compound & space group & case & theory & result & observed \\
\hline
ordered ZnS$_{0.5}$Se$_{0.5}$ & P3m1 & -1.5% uniaxial strain along [11-20] & GGA-PBE & strain energy E$_s$ 1.333 meV atom⁻¹; σ (uniaxial, tension positive) -1.232 GPa & - \\
Ge2SSe & P21/c & - & rVV10 & directional harmonic mean hole mass ⟨1/m$_h$*⟩⁻¹ 0.480 mₑ; modulus of rigidity (Hill average) 16.21 GPa; Young's modulus (Voigt–Reuss–Hill average) 40.97 GPa; highest zone-center phonon frequency of the computed cell 278.4 cm⁻¹; energy per atom referenced to the Pm atomic arrangement -1.312 meV atom⁻¹; ν$_H$ 0.264 & - \\
HfTeF2 & P4/mmm & +2% biaxial strain in the (001) plane, other dimensions held & GGA-PBEsol & theoretical VBM–CBM gap 0.17 eV & - \\
Ga$_3$Sc$_3$YN$_7$ & R3m & - & BLYP & electron effective mass 0.40 mₑ & - \\
Ti$_3$CaBa$_2$O$_9$ & P$\bar{3}$m1 & - & HSE & theoretical min. direct gap 3.451 eV & - \\
ordered Mg$_2$Sn$_{0.5}$Si$_{0.5}$O$_4$ & P2/m & - & SevenNet-0 (machine-learned potential) & cell volume per atom 10.2 Å^3/atom & - \\
NbHf$_2$TiC$_4$ & C2/m & +0.8% biaxial strain in the (100) plane & r²SCAN & longest Hf bond length in the first coordination shell 2.319 angstrom; out-of-plane strain ε$_⊥$ for the (100) orientation -0.399 % & - \\
hexagonal YAlO3 & P63/mmc & - & GGA-PBEsol & relative energy vs. the Pnma polymorph 110.0 meV atom⁻¹ & - \\
Zn$_3$Cd$_3$SSe$_5$ & P3m1 & - & Stillinger-Weber (force field) & bulk modulus B 63 GPa & - \\
ordered Sn$_{0.5}$Ge$_{0.25}$Si$_{0.25}$O$_2$ & C2 & -3% uniaxial strain along [100] & MACE-MPA-0 (machine-learned potential) & strain energy E$_s$ 1.149 meV atom⁻¹; σ (uniaxial, tension positive) -0.635 GPa & - \\
AlCoAg$_2$ & P3m1 & at 2.5 GPa & LAK & theoretical VBM–CBM gap 0.00 eV & - \\
Ga$_2$Zn$_3$O$_6$ & R3m & - & MACE-MPA-0 (machine-learned potential) & lowest optical-branch frequency at the BZ center (negative for an imaginary mode) 56.49 cm⁻¹ & - \\
Co$_3$As$_4$O$_{14}$ & P$\bar{1}$ & - & PBE+U & E$_{form}$ -1.51 eV per atom & - \\
Y$_2$La$_4$O$_9$ & C2/m & - & LAK & electron effective mass 1.31 mₑ & - \\
AlGaO$_3$ & Cm & - & GGA-PBE & theoretical VBM–CBM gap 2.99 eV & AlGaO3 (alloy, R-3c): band gap = 6.45 eV (film, XPS energy-loss onset) \\
Pd$_2$CoHf$_3$Ge$_3$ & Amm2 & - & SevenNet-0 (machine-learned potential) & E$_{form}$ -0.77 eV per atom & - \\